InGaAl2N4 (P3m1, No. 156), substitutional Mg on the In site, site fraction 1/4
functional: DFT-PBE
lattice constant a: 3.227 Å
lattice constant c: 10.64 Å
mean distance from the doped site to its 4 nearest neighbours: 2.042 Å
change in volume per atom: -1.668 %

ScAuSi (P-6m2, No. 187), substitutional Ag on the Au site, site fraction 1/8
functional: DFT (r2SCAN)
lattice constant a: 4.229 Å
lattice constant c: 6.868 Å
mean distance from the doped site to its 3 nearest neighbours: 2.514 Å
change in volume per atom: 0.129 %

ordered In0.6Al0.4P (R3m, No. 160)
functional: DFT-PBE
lattice constant a: 4.083 Å
lattice constant c: 50.12 Å
density: 3.808 g/cm³
mean distance to the nearest neighbour: 2.456 Å
shortest distance between two atoms: 2.372 Å

rhombohedral aluminum carbide (R-3m, No. 166)
functional: DFT-PBEsol
lattice constant a: 3.343 Å
lattice constant c: 25.02 Å
experiment: a = 3.33, c = 24.98 Å (D7_1 type)

ordered Hf0.2Ti0.8N (R-3m, No. 166)
functional: DFT (r2SCAN)
lattice constant a: 3.044 Å
lattice constant c: 37.13 Å

24R-SiC (R3m), In substituting for Si (site 7 of 8), 4.17% In
functional: DFT-PBE
lattice constant a: 3.114 Å
lattice constant c: 61.23 Å
mean distance from the doped site to its 4 nearest neighbours: 2.149 Å
change in volume per atom: 2.068 %

Ge2N2O (Cmc21)
functional: DFT-PBEsol
lattice constant a: 9.344 Å
lattice constant b: 5.783 Å
lattice constant c: 5.127 Å
density: 4.539 g/cm³
mean distance to the nearest neighbour: 1.790 Å
shortest distance between two atoms: 1.766 Å
experiment: a = 9.312, b = 5.755, c = 5.105 Å (diffraction, on the paper's own axes)

ordered PbS0.5Se0.5 (R-3m, No. 166)
functional: DFT-PBEsol
lattice constant a: 4.238 Å
lattice constant c: 20.76 Å

Si5CGe4 (Cm, No. 8)
functional: DFT-PBEsol
lattice constant a: 6.453 Å
lattice constant b: 18.83 Å
lattice constant c: 3.728 Å

ordered Hf0.75Zr0.25O2 (Pmm2, No. 25), substitutional N on the O site (site 6 of 6), site fraction 1/16
functional: DFT-PBE
lattice constant a: 3.596 Å
lattice constant b: 7.297 Å
lattice constant c: 5.208 Å
mean distance from the doped site to its 2 nearest neighbours: 2.084 Å
change in volume per atom: 0.725 %

FeNbO4 (Cmmm), N substituting for O (next to 1 Fe and 2 Nb), 1 in 24
functional: DFT-PBE
lattice constant a: 6.570 Å
lattice constant b: 6.779 Å
lattice constant c: 3.051 Å
mean distance from the doped site to its 3 nearest neighbours: 1.957 Å
change in volume per atom: -0.183 %

TaW2 (Fmmm)
functional: DFT-PBEsol
lattice constant a: 3.185 Å
lattice constant b: 4.533 Å
lattice constant c: 13.50 Å
density: 18.70 g/cm³
mean distance to the nearest neighbour: 2.728 Å
shortest distance between two atoms: 2.707 Å

GaAl2N3 (Cm, No. 8), substitutional Hg on the Ga site (site 1 of 2), site fraction 1/6
functional: DFT-PBEsol
lattice constant a: 11.62 Å
lattice constant b: 3.147 Å
lattice constant c: 7.492 Å
mean distance from the doped site to its 4 nearest neighbours: 2.203 Å
change in volume per atom: 2.353 %

ordered Si0.5Ge0.25Sn0.25 (P3m1, No. 156), substitutional Bi on the Sn site, 25% Bi substitution
functional: DFT-PBEsol
lattice constant a: 4.082 Å
lattice constant c: 6.766 Å
mean distance from the doped site to its 4 nearest neighbours: 2.690 Å
change in volume per atom: 1.737 %

Rb2Zn3GeAs4 (C222, No. 21), substitutional S on the As site, 12.5% S substitution
functional: DFT-PBEsol
lattice constant a: 5.822 Å
lattice constant b: 14.33 Å
lattice constant c: 5.817 Å
mean distance from the doped site to its 4 nearest neighbours: 2.515 Å
change in volume per atom: 0.399 %

zinc-blende boron phosphide (F-43m, No. 216), substitutional Ge on the P site, site fraction 1/27
functional: DFT-PBE
lattice constant a: 4.556 Å
mean distance from the doped site to its 4 nearest neighbours: 2.059 Å
change in volume per atom: 0.613 %

rock-salt zirconium nitride (Fm-3m, No. 225)
functional: DFT-PBEsol
lattice constant a: 4.551 Å
experiment: a = 4.567 Å (NaCl type)

ordered MoS0.75Te1.25 (Cm, No. 8)
functional: r2SCAN+rVV10
lattice constant a: 28.25 Å
lattice constant b: 3.397 Å
lattice constant c: 5.870 Å

ordered Mg0.6Zn0.4S (I4/mmm, No. 139), substitutional Ag on the Mg site (site 2 of 2), 16.7% Ag substitution
functional: DFT (r2SCAN)
lattice constant a: 3.638 Å
lattice constant c: 25.91 Å
mean distance from the doped site to its 6 nearest neighbours: 2.612 Å
change in volume per atom: 0.438 %

Ga5BAs6 (Pmm2, No. 25)
functional: DFT-PBEsol
lattice constant a: 3.904 Å
lattice constant b: 11.79 Å
lattice constant c: 5.544 Å

kesterite Ag2ZnSiSe4
functional: DFT-PBE
lattice constant a: 6.005 Å
lattice constant c: 11.04 Å
density: 5.216 g/cm³
mean distance to the nearest neighbour: 2.430 Å
shortest distance between two atoms: 2.320 Å

Zn2AsI (P3m1, No. 156)
functional: DFT-PBEsol
lattice constant a: 4.155 Å
lattice constant c: 7.184 Å
density: 5.143 g/cm³
mean distance to the nearest neighbour: 2.472 Å
shortest distance between two atoms: 2.347 Å

ZrSnSSe3 (P3m1), Br substituting for Se (site 2 of 3), under -1% of biaxial strain in the (0001) plane, 1 in 12
functional: PBE+D3(BJ)
lattice constant a: 3.722 Å
lattice constant c: 12.09 Å
mean distance from the doped site to its 3 nearest neighbours: 2.805 Å
change in volume per atom: 0.355 %

Ta5NbC6 (Pmmm)
functional: DFT-PBEsol
lattice constant a: 3.142 Å
lattice constant b: 4.447 Å
lattice constant c: 9.427 Å
density: 13.49 g/cm³
mean distance to the nearest neighbour: 2.217 Å
mean distance from Ta to its 6 nearest neighbours: 2.221 Å

In3Ga2P3As2 (R3m, No. 160)
functional: DFT-PBEsol
lattice constant a: 4.092 Å
lattice constant c: 50.30 Å
density: 4.962 g/cm³
mean distance to the nearest neighbour: 2.488 Å
shortest distance between two atoms: 2.440 Å

marcasite-type ruthenium diphosphide
functional: DFT (r2SCAN)
lattice constant a: 5.111 Å
lattice constant b: 5.899 Å
lattice constant c: 2.897 Å
experiment: a = 5.117, b = 5.891, c = 2.871 Å (diffraction, on the paper's own axes)

WO2F2 (Pmc21)
functional: rev-vdW-DF2
lattice constant a: 6.521 Å
lattice constant b: 3.886 Å
lattice constant c: 7.703 Å
density: 4.318 g/cm³
mean spacing of the layers: 6.521 Å

Ta2NbN3 (P-6, No. 174), substitutional Bi on the Ta site (3-fold site), 16.7% Bi substitution
functional: DFT-PBE
lattice constant a: 5.347 Å
lattice constant c: 2.906 Å
mean distance from the doped site to its 3 nearest neighbours: 2.329 Å
change in volume per atom: 3.822 %

Te5Se (C2, No. 5)
functional: DFT-PBEsol
lattice constant a: 13.73 Å
lattice constant b: 4.301 Å
lattice constant c: 7.353 Å
density: 6.469 g/cm³
mean distance to the nearest neighbour: 2.802 Å
β of the conventional cell: 122.1 °

ordered Sn0.125Si0.875 (Cm, No. 8), substitutional Ga on the Si site (site 1 of 7), 7.14% Ga substitution
functional: DFT-PBEsol
lattice constant a: 13.16 Å
lattice constant b: 3.910 Å
lattice constant c: 6.874 Å
change in volume per atom: 0.798 %

ordered In0.25Ga0.75As (R3m, No. 160)
functional: DFT-PBEsol
lattice constant a: 4.092 Å
lattice constant c: 40.18 Å

WSi2, (101) film, about 9 Å thick
functional: DFT-PBEsol
lattice constant a: 3.205 Å
lattice constant b: 8.451 Å
mean distance to the nearest neighbour: 2.550 Å
height between the outermost atoms: 7.711 Å